Computed values

compound & symmetry & case & functional & calculated energy gap [eV] & measured \\
\hline
Bi$_2$Te$_5$ & #12 & - & SOGGA11 & 0.00 & - \\
Zn$_3$MgTe$_4$ & #215 & -3% biaxial strain parallel to (110) & GW (G0W0@PBE) & 2.17 & unstrained Zn3MgTe4 (alloy, F-43m): band gap 2.4 eV (UV-vis-NIR transmittance) \\
Mg$_2$PI & #160 & - & HSE06 & 2.16 & - \\
GaCsSe$_2$-mC16 & #15 & in the unit cell of CsAlSe$_2$ & evGW@r2SCAN & 4.76 & - \\